{"formula": "SiO2", "sg": "C2221", "case": "(110) surface, 13.1 Å film", "xc": "PET-MAD-S 1.6 (machine-learned potential)", "surface energy [J/m2]": 1.8, "experiment": "SiO2 (amorphous): mean surface energy 0.259 J/m² (296 K, surface enthalpy, dried precipitated silica gel, heat of solution calorimetry)"}
{"formula": "Ti2N2O", "sg": "Cc", "xc": "r2SCAN", "shortest distance between two atoms [Å]": 1.862}
{"formula": "Hf2Ta3C5", "sg": "C2/m", "xc": "PBE", "density of states within about 0.4 eV of the Fermi level [states/eV per atom]": 0.268}
{"formula": "ordered CdS0.6Se0.4", "sg": "R3m", "case": "neutral cadmium monovacancy (site 5 of 5), 30-site supercell", "xc": "PBE", "mean outward shift of the defect site's first shell of neighbours [Å]": -0.050, "largest shift of a host atom [Å]": 0.209}
{"formula": "wurtzite indium antimonide", "case": "(10-10) facet, slab thickness = 16.2 Å", "xc": "PBE", "surface energy [J/m2]": 0.3}
{"formula": "zinc-blende InP", "sg": "F-43m", "case": "(110) surface, 10.5 Å film", "xc": "LDA", "electron affinity [eV]": 4.5, "experiment": "electron affinity 4.4 eV ((110) face, derived from the photoelectric threshold)"}
{"formula": "LiC", "sg": "Immm", "case": "magnesium substitutional on lithium, 1 out of 16", "xc": "optB86b-vdW", "remark": "doubtful: it includes the strain energy of another functional's geometry", "substitution energy [eV]": 1.1}
{"formula": "YTiSi", "sg": "P4/nmm", "case": "(100) surface, 6.1 Å film", "xc": "r2SCAN", "remark": "doubtful", "magnetic moment [μB/atom]": 0.4}
{"formula": "ilmenite-type LiNbO3", "sg": "R-3", "case": "(0001) surface, 18.9 Å film", "xc": "PBE", "remark": "doubtful: it includes the strain energy of another functional's geometry", "surface energy [J/m2]": 0.3}
{"formula": "Cu3TeS3Cl", "sg": "R3m", "case": "selenium substitutional on chlorine, +0.8% biaxial strain in the (0001) plane, 1/4 doping", "xc": "PBE", "lattice constant a [Å]": 7.497, "lattice constant c [Å]": 10.24, "mean distance from the doped site to its 3 nearest neighbours [Å]": 2.386, "change in volume per atom [%]": -0.219}
{"formula": "ordered Mg0.75Zn0.25O", "sg": "Cmmm", "case": "neutral zinc monovacancy, 32-site supercell", "xc": "PBEsol", "net spin moment of the cell [μB]": 2, "largest spin moment on one atom [μB]": 0.186}
{"formula": "TiWC2", "sg": "R-3m", "case": "Cl substituting for C, 1 in 26", "xc": "RPBE", "remark": "doubtful: it includes the strain energy of another functional's geometry", "substitution energy [eV]": 2.0}